First-principles data

[PBEsol+D3(BJ)] BaSbAs (space group Cmmm, No. 65), pressure: 4.5 GPa (remark: doubtful): DOS within ~0.2 eV of EF = 0.303 states/eV per atom
[r²SCAN] nickel monosilicide (space group C2/m, No. 12), same cell size and shape as PtSi: DOS within ~0.2 eV of EF = 0.469 states/eV per atom, mean Fermi speed = 6.841 10⁵ m/s, Drude ħω_p (rms average over x, y and z) = 6.115 eV, orientationally averaged ρλ figure of merit = 9.824 10⁻¹⁶ Ω m² [measured: unstrained NiSi (Pnma): plasma energy 3.8 eV (Drude fit to optical constants)]
[HSE] Sc3AuGa3Si2 (space group P-62m, No. 189): DOS within ~0.2 eV of EF = 0.429 states/eV per atom
[r²SCAN] Ba2AgAu4Sb3 (space group P-4m2, No. 115): DOS within ~0.2 eV of EF = 0.276 states/eV per atom
[DFT-LDA] ordered Sr0.5Ca0.5Al0.5Ga0.5 (space group F-43m, No. 216): DOS within ~0.2 eV of EF = 0.547 states/eV per atom, mean Fermi speed = 5.218 10⁵ m/s
[r2SCAN+D3(BJ)-ATM] Hf2PSe2 (space group R-3m, No. 166): DOS within ~0.2 eV of EF = 0.279 states/eV per atom
[HSE] TiMoRu2 (space group Cmcm, No. 63), same cell size and shape as TiTaRu2: DOS within ~0.2 eV of EF = 0.613 states/eV per atom
[HSE] Sc3B4 (space group Immm, No. 71): DOS within ~0.2 eV of EF = 0.343 states/eV per atom
[GGA-PBEsol] TaTiPd2Cu2Al2 (space group P-4m2, No. 115): DOS within ~0.2 eV of EF = 0.294 states/eV per atom
[HSE] NbMo5 (space group P4/mmm, No. 123): DOS within ~0.2 eV of EF = 0.440 states/eV per atom
[r²SCAN] TiV3 (space group P4/nmm, No. 129): DOS within ~0.2 eV of EF = 1.619 states/eV per atom
[DFT-LDA] SrAgSi (space group I-4m2, No. 119): DOS within ~0.2 eV of EF = 0.610 states/eV per atom